Calculated properties

rev-vdW-DF2 run on hexagonal zinc sulfide (P6_222) finished: formation energy = -0.77 eV per atom [observed: ZnS (zincblende, F-43m): formation enthalpy -206 kJ/mol, or -1.068 eV/atom (298.15 K)]
r2SCAN+D3(BJ) run on cubic F1 Na3 Te1 (Pm-3m), -0.8% biaxial strain parallel to (001) finished: energy relative to the unstrained cell = 0.765 meV/atom, mean in-plane stress, positive in tension = -0.685 GPa
GGA-PBEsol run on orthorhombic Al1 In1 O4 Zn1 (Imma) finished: volume = 11.1 Å³ per atom
HSE run on BaCoNiAs2 (I-4m2), on the lattice of BaCoNiP2 finished: density of states within about 0.2 eV of the Fermi level = 0.379 states/eV per atom, spin polarisation near the Fermi level = 26.71 %, largest spin moment on one atom = 1.657 μB
GGA-PBEsol run on hexagonal perovskite barium nickelate, -2% axial strain in the [0001] direction finished: energy relative to the unstrained cell = 4.025 meV/atom, uniaxial stress, positive in tension = -5.047 GPa
r²SCAN run on tetragonal Mg1 Zr3 (I4/mmm), -0.75% biaxial strain parallel to (001) (remark: doubtful: the average over energy may be far from the value at the Fermi level itself, and can even change the other way) finished: density of states within about 0.2 eV of the Fermi level = 0.773 states/eV per atom
optB86b-vdW run on orthorhombic Al1 Ti2 (Cmcm), lattice parameters set to V2Al values finished: density of states within about 0.2 eV of the Fermi level = 1.311 states/eV per atom, spin polarisation near the Fermi level = -2.36 %, largest spin moment on one atom = 0.287 μB
rSCAN run on tetragonal Pd1 Ti1 Zr1 (P4/nmm), -1.6% biaxial strain parallel to (001) finished: density of states within about 0.2 eV of the Fermi level = 0.907 states/eV per atom
MACE-MPA-0 (machine-learned potential) run on orthorhombic Na2 Pd3 (Immm) finished: bulk modulus = 44 GPa
r2SCAN-L run on rhombohedral C4 Nb1 Ti3 (R-3m) finished: formation energy = -0.94 eV per atom
HSEsol run on monoclinic Ba1 Cu1 Se3 Y1 (P2_1/m), lattice parameters set to BaCuBiSe3 values finished: theoretical smallest direct gap = 1.480 eV
PBEsol+DMFT run on orthorhombic Ag1 Co1 Ir1 Ni1 (Pmm2), uniaxial strain ∥ [010]: +1%, transverse dimensions constant finished: largest lasting moment of a d shell in the paramagnet = 1.272 μB, largest instantaneous moment of a d shell = 1.794 μB, mass enhancement of the quasiparticles = 2.752
evGW@r2SCAN run on trigonal As1 Ga1 S1 Si1 (P3m1) finished: theoretical band gap = 2.02 eV
HISS run on hexagonal niobium monotelluride (P6_3/mmc) finished: density of states within about 0.2 eV of the Fermi level = 0.561 states/eV per atom, mean Fermi velocity = 5.544 10⁵ m/s
PET-OMAD-S (machine-learned potential) run on WC-type zirconium monosulfide finished: lowest optical phonon at the zone centre (negative if imaginary) = 320.9 cm⁻¹
DD-RSH-CAM run on rhombohedral As1 Cd2 O6 Y1 (R3) finished: theoretical smallest direct gap = 4.769 eV
GGA-PBEsol run on trigonal ordered Ba0.5Sr0.5CaOTe (P3m1), +1.2% biaxial strain parallel to (0001) (remark: without LO-TO splitting) finished: highest zone-center phonon frequency = 544 cm⁻¹
HSE run on RbCaBr3 (Pm-3m) finished: density = 3.261 g/cm³, mean distance to the nearest neighbour = 3.091 Å, lattice constant a = 5.708 Å, mean distance from the Br site to its 2 nearest neighbours = 2.854 Å
SOGGA run on tetragonal Ge1 Li2 Mo1 N4 (I-4) finished: volume = 11.7 Å³ per atom
SevenNet-0 (machine-learned potential) run on Li4TiSnO6 (C2/m) finished: volume = 10.2 Å³ per atom
HSE run on Co2FeGa (P4/mmm), on the lattice of Co2FeAl finished: lowest optical phonon at the zone centre (negative if imaginary) = 152.2 cm⁻¹
Stillinger-Weber (force field) run on trigonal Cd3 Hg1 Te6 Zn2 (P3m1), at 0.5 gigapascals (remark: without LO-TO splitting) finished: highest zone-center phonon frequency = 266 cm⁻¹
r²SCAN run on La3Tl3SeS2Te3 (Cm) finished: volume = 34.3 Å³ per atom
PBEsol+DMFT run on C40 titanium disilicide (P6_222) finished: theoretical band gap = 0.00 eV [observed: TiSi2 (Fddd): band gap 0 eV (a metal, no gap)]
GGA-PBEsol run on rhombohedral Cs2 O3 Pb2 (R-3m) finished: elastic Debye temperature = 164.6 K
PET-OMAD-S (machine-learned potential) run on tetragonal Al4 Ir5 Nb1 (P4/mmm) finished: volume = 13.8 Å³ per atom
HSEsol run on tetragonal Pd8 Re1 (I4/mmm) finished: theoretical band gap = 0.00 eV
r²SCAN run on Hf8Rh2AgAu (I4/mmm), -3% biaxial strain in the (110) plane, other dimensions held finished: mean distance to the nearest neighbour = 2.841 Å, shortest distance from Ag to its first shell of neighbours = 2.911 Å, longest distance from Ag to its first shell of neighbours = 3.234 Å
HSE run on rhombohedral Mg1 O6 Si1 Y2 (R-3) finished: theoretical smallest direct gap = 6.978 eV
DFT-LDA run on trigonal Al1 N2 Y1 (P3m1), -3% axial strain in the [1-100] direction finished: energy relative to the unstrained cell = 5.090 meV/atom, uniaxial stress, positive in tension = -3.873 GPa
DFT-LDA run on tetragonal ordered Mg0.5Cd0.5Se0.5S0.5 (I4_1md) finished: hole mass (harmonic mean over directions) = 0.384 m_e, highest zone-centre vibration of the computed cell = 276.5 cm⁻¹, shear modulus (Hill average) = 44.33 GPa, Young's modulus (Hill average) = 112.4 GPa, energy of mixing from MgCdS2 and MgCdSe2 in the I41/amd structure = 10.96 meV/atom, Poisson's ratio (Hill average) = 0.267
GGA-PBEsol run on NbVC (P21/m) (remark: without LO-TO splitting) finished: highest zone-center phonon frequency = 684 cm⁻¹